Computed values

Formula & Space group & Case & Theory & Remark & ω$_{max}$(Γ) [cm⁻¹] & experiment \\
\hline
double perovskite Cs$_2$NaInCl$_6$ & - & - & DFT-PBEsol & without LO-TO splitting & 287 & highest zone-centre phonon 294.6 cm⁻¹ (single crystal, Raman spectroscopy) \\
TaZnGaMg & I$\bar{4}$m2 & - & HISS & without LO-TO splitting & 338 & - \\
NiAl$_3$ & C2/m & ε_[100] = +1%, uniaxial & DFT-HSE06 & doubtful: it relaxed to a cell whose proportions differ from the given one's by over 8%; without LO-TO splitting & 408 & - \\
MgNb$_2$O$_5$ & Cmcm & same cell size and shape as MgTi$_2$O$_5$ & DFT-PBEsol & without LO-TO splitting & 903 & - \\